compound & space group & case & measured & theory & result \\
\hline
ZrHf$_5$Mg$_3$N$_3$ & Cm & - & - & PET-OMAD-S (machine-learned potential) & elastic Debye temperature 337.5 K \\
TaVIr2 & I-4m2 & - & - & rMS-RPBEl & density of states within about 0.2 eV of the Fermi level 0.757 states/eV per atom; mean Fermi velocity 3.567 10⁵ m/s \\
rhombohedral LaFeO3 & R-3c & -3% uniaxial strain along [0001], other dimensions held & unstrained LaFeO3 (Pnma): ordered moment = 3.77 μB (powder, for Fe, time-of-flight neutron diffraction) & r²SCAN & density of states within about 0.2 eV of the Fermi level 0.265 states/eV per atom; spin polarisation near the Fermi level -19.88 %; largest spin moment on one atom 3.895 μB; uniaxial stress, positive in tension -7.640 GPa \\
Ba2Au & I4/mmm & - & - & HISS & lowest optical phonon at the zone centre (negative if imaginary) 49.11 cm⁻¹ \\